formula & space group & functional & volume [Å^3/atom] & expt. \\
\hline
inverse spinel magnesium indium sulfide & No. 74 & PBE+D3 & 22.1 & MgIn2S4 (Fd-3m): volume = 21.80 Å³/atom (diffraction) \\
CdCl2-type NiI2 & R-3m & DFT (LDA) & 25.1 & - \\